crystal	symmetry	system	theory	remark	result	experimental value
ordered Cd0.5Zn0.5Se0.5Te0.5(11-20) surface	P3m1	8.7 Å film	PBEsol	-	calculated Eg 1.46 eV	-
HfGeO4(001) surface	P2/c	9.9 Å film	PBE	doubtful: it includes the strain energy of another functional's geometry	surface formation energy 1.00 J/m^2	-
Sc2Pt3Si2 (scandium platinum silicide)	Pbam	(010) slab, 8.7 Å film	vdW-DF-cx	doubtful: it includes the strain energy of another functional's geometry	surface formation energy 2.17 J/m^2	-
ordered PbZr0.5Ti0.5O3	P4mm	-	PBE	-	E_f -2.37 eV atom⁻¹	-
Ti5Ge3 (titanium germanide)	P63/mcm	-	LDA	-	near-Fermi-level density of states (DOS, window half-width ≈ 0.4 eV) 0.791 states/eV per atom	-
orthorhombic FeB4(010) surface	-	5.3 Å film	PBE	doubtful	calculated Eg 0.00 eV	bulk FeB4 (Pnnm): band gap 0 eV (a metal, no gap)
antifluorite Mg2Sn(111) surface	-	11.8 Å film	PBE	-	surface formation energy 0.44 J/m^2	-
L10 NiFe(110) surface	P4/mmm	3.6 Å film	vdW-DF2	-	total magnetic moment per atom 1.81 μ_B/atom	-
Rb2GeS3	C2/m	Br substitutional on S (Br_{S}) (site 1 of 3), 16.7% Br	PBEsol	-	a 13.72 Å; unit cell dimension b 6.822 Å; unit-cell edge length c 10.06 Å; mean separation between the doped site and its nearest neighbour (NN) 2.903 Å; volume change per atom 4.651 %	-
Ga4Al2P5N	C2	Pb substitutional on Al (Pb_{Al}), 1 in 6	PET-OMAD-S (machine-learned potential)	-	substitutional energy 2.62 eV	-
cubic ScN	-	-	r2SCAN	-	mean atomic volume 11.4 Å³/atom	volume 10.94 Å³/atom (diffraction)
WC-type NbN(11-20) surface	-	11.7 Å film	LDA	-	calculated Eg 0.00 eV	bulk NbN (Fm-3m): band gap 0 eV (a metal, no gap)
Pt-Cu-Al compound PtCuAl3	P3m1	-	PBE	-	near-Fermi-level density of states (DOS, window half-width ≈ 0.2 eV) 0.200 states/eV per atom	-
PtPdSe4 (platinum palladium selenide)	P21/c	(001) slab, 5.9 Å film	HSE06@PBE	-	VBM depth below vacuum 5.78 eV	-
CsRb3As4O8	Pm	-	PBEsol	doubtful	harmonic mean of the directional hole effective masses 3.707 m_e	-
NbSiC2(10-10) surface	P63mc	5.5 Å film	PBE	-	vacuum work function 3.60 eV	-
Mg4Zn2S3Te3	Cm	-	r2SCAN	-	mean nearest-neighbour (NN) distance of magnesium for a coordination number of 4 2.631 Å; mean nearest-neighbour (NN) distance of zinc for a coordination number of 4 2.511 Å	-
GaAl3N4	P-43m	neutral Al vacancy, 32-atom cell	HSE06	-	calculated largest spacing between adjacent energy levels near the Fermi level 2.324 eV; calculated E_LUMO − E_HOMO 1.177 eV; net spin magnetisation per cell 3 μB; largest atomic spin magnetic moment 0.475 μB	Al0.75Ga0.25N (alloy, wurtzite, P63mc): band gap 5.25 eV (film, 300 K, deep-UV photoluminescence)
VNbO4 (vanadium niobium oxide)	I41md	(110) slab, 9.4 Å film	r2SCAN+rVV10	-	VBM depth below vacuum 5.68 eV	-
Ru-Co-Al compound RuCoAl12	Amm2	-	PBE	-	a 8.872 Å; unit cell dimension b 7.437 Å; unit-cell edge length c 6.564 Å	-
V-W compound VW3	Cmmm	-	WC	-	near-Fermi-level density of states (DOS, window half-width ≈ 0.2 eV) 0.486 states/eV per atom; avg. Fermi velocity vF 6.142 10⁵ m/s	-
W2SnMoS8 (tungsten tin molybdenum sulfide)	Pmm2	-	PET-MAD-S 1.6 (machine-learned potential)	doubtful: it includes the strain energy of another functional's geometry	WMoS4–WSnS4 mixing energy (P-6m2 endmembers as reference) 87.45 meV/atom	-
Ta-Ga-Ag compound Ta2Ga3Ag3	P-4m2	-	MACE-MPA-0 (machine-learned potential)	doubtful: the cell and its end members may not have kept one structure	TaGa3–TaAg3 mixing energy (I4/mmm endmembers as reference) 128.0 meV/atom	-
ordered Ta0.5Nb0.5C	P-6m2	-	PET-OMAD-S (machine-learned potential)	-	E_f -0.44 eV atom⁻¹	-
ordered Si1.5Ge0.5C	Pmm2	neutral vacant Si site (Va_{Si}) (site 3 of 4), 24-atom cell	PBE	-	near-Fermi-level density of states (DOS, window half-width ≈ 0.4 eV) 0.183 states/eV per atom	-
SrCoNiAs2 (strontium cobalt nickel arsenide)	I-4m2	-	PBE	-	mean atomic volume 18.5 Å³/atom	-
InGaAlN3 (indium gallium aluminum nitride)	P3m1	neutral In antisite on the Ga site (In_{Ga}), under -1.5% of biaxial strain in the (0001) plane (on the ordered crystal's own axes), 24-atom cell	PBE	-	mean outward relaxation of the nearest neighbours around the defect 0.139 Å; largest displacement of a host atom 0.165 Å	-
ordered In0.5Ga0.5Te0.5Se0.25S0.25	-	freestanding sheet	HSE06	-	calculated Eg 2.00 eV	-
LaPtGe	I41md	(110) surface, 6.0 Å film	PBEsol	-	calculated Eg 0.00 eV	bulk LaPtGe (I41md): band gap 0 eV (a metal, no gap)
LaY4N5 (lanthanum yttrium nitride)	R-3m	(11-20) slab, 7.0 Å film	PET-OMAD-S (machine-learned potential)	-	surface formation energy 1.81 J/m^2	-
CdHgZnTe3 (cadmium mercury zinc telluride)	P3m1	-	PBEsol	without LO-TO splitting	ω_max(Γ) 181 1/cm	-
ZnSiSb2(11-20) surface	R3m	6.4 Å film	r2SCAN+SOC	-	calculated Eg 0.00 eV	-